Computed values

## KI (potassium iodide) (space group Pm-3m)
SevenNet-l3i5 (machine-learned potential) results
volume: 40.9 Å³ per atom
measured: KI (Fm-3m): volume 43.78 Å³/atom (diffraction)

## GaAl4P5 (space group Imm2), -1% uniaxial strain along [010]
LAK results
remark: doubtful
mean electron effective mass: 0.36 electron masses

## Hf4Ta3 (space group Imm2), at 12 GPa
DFT-LDA results
longest distance from Hf to its first shell of neighbours: 3.057 Å
change in volume: -6.931 %

## LaBiGa2O6 (space group I-42m)
r2SCAN+rVV10 results
formation energy: -2.35 eV per atom

## SrPbNb2O6 (space group I-42m)
r2SCAN+rVV10 results
density of states within about 0.2 eV of the Fermi level: 0.334 states/eV per atom

## PbSi3C2Ge2 (space group P3m1), at 4 GPa
MACE-MPA-0 (machine-learned potential) results
volume: 15.9 Å³ per atom

## MnNiO2 (space group Fd-3m)
GGA-PBE results
remark: not the ground state
volume: 10.1 Å³ per atom

## Ni2PtCuAl2 (space group P-4m2)
MACE-MPA-0 (machine-learned potential) results
formation energy: -0.21 eV per atom

## TaW6 (space group Fmmm)
GGA-PBE results
density of states within about 0.2 eV of the Fermi level: 0.393 states/eV per atom

## wurtzite HgS (space group P63mc), on the lattice of CdS
PBE0 results
calculated smallest direct gap: 1.157 eV
measured: unstrained HgS (P3121): band gap 2.0 eV (red form)

## Ge4SeS3 (space group Pm)
PBE0 results
calculated band gap: 1.36 eV

## Ti6GaAlC2 (space group P4/mmm)
r²SCAN results
formation energy: -0.72 eV per atom

## Pt2Bi (space group P4/nmm), (100) biaxial strain, ε = +1%
GGA-PBE results
calculated band gap: 0.00 eV

## FeNiB2 (space group Pmn21), +0.75% [100] uniaxial strain
GGA-PBE results
volume: 7.9 Å³ per atom

## rock-salt SiC (space group Fm-3m)
GGA-PBEsol results
density: 4.026 g/cm³
mean distance to the nearest neighbour: 2.022 Å
lattice constant a: 4.044 Å
shortest distance from Si to another atom: 2.022 Å
measured: SiC (4-layer polytype, P63mc): density 3.19 g/cm³ (ceramic, sintered, mixed 4H/6H, powder with 0.22 wt% O)

## cubic PTO (space group Pm-3m)
TPSS results
volume: 12.2 Å³ per atom
measured: PbTiO3 (P4mm): volume 12.66 Å³/atom (90 K, diffraction)

## MnVNP (space group Cc), (001) biaxial strain, ε = +0.8%
r²SCAN results
remark: doubtful: the average over energy may be far from the value at the Fermi level itself, and can even change the other way
density of states within about 0.4 eV of the Fermi level: 0.729 states/eV per atom

## WMo3S7Se (space group P3m1), -3% [1-100] uniaxial strain
PBE+D3(BJ) results
mean transverse strain: 0.555 %

## HfZrN (space group Cmmm), +2% [010] uniaxial strain
vdW-DF-cx results
volume: 15.8 Å³ per atom

## InAlO3 (space group P63/mmc)
PBE+D3(BJ) results
calculated band gap: 2.42 eV

## Ga4ScAlN6 (space group Cm), -3.6% [001] uniaxial strain
GGA-PBE results
calculated band gap: 2.29 eV

## BiSb (space group R3m), +1.5% uniaxial strain along [0001]
DFT-LDA results
remark: without LO-TO splitting
highest zone-center phonon frequency: 125 cm⁻¹

## α-lithium aluminum hexahydride, +2% [0001] uniaxial strain
PBE+D3(BJ) results
mean electron effective mass: 0.63 electron masses

## GeSnAs2 (space group R3m)
PBE+D3(BJ) results
density: 4.877 g/cm³
mean distance to the nearest neighbour: 2.597 Å
lattice constant a: 3.964 Å
lattice constant c: 25.61 Å
mean distance from the Ge site to its 3 nearest neighbours: 2.572 Å

## Nb2S3Se (space group P-3m1), P-3m1-ordered, unlike-pair fraction 5%
PET-OMat-S (machine-learned potential) results
remark: doubtful: it includes the strain energy of another functional's geometry
energy relative to the P3m1 order with 20% unlike pairs: 1.108 meV/atom

## SnIn2S2Te2 (space group I-4m2)
PW91 results
density of states within about 0.2 eV of the Fermi level: 0.264 states/eV per atom

## LiV7O12 (space group C2/m)
PBE+U results
largest spin moment on one atom: 1.900 μB

## Li2S3 (lithium trisulfide) (space group Cmc21)
HSE06@PBE results
calculated smallest direct gap: 3.027 eV

## PtAu4 (space group Immm)
GGA-PBEsol results
volume: 16.6 Å³ per atom

## Sn4ZnS5 (space group I4/mmm), at a pressure of 4.5 GPa
rev-vdW-DF2 results
volume: 21.8 Å³ per atom

## SrHfCO (space group R3m), (0001) biaxial strain, ε = -0.8%
GGA-PBEsol results
volume: 14.6 Å³ per atom

## BaSrZr2O6 (space group P4/mmm), sheared by +2.25% between the [100] and [001] axes
GGA-PBE results
calculated band gap: 3.14 eV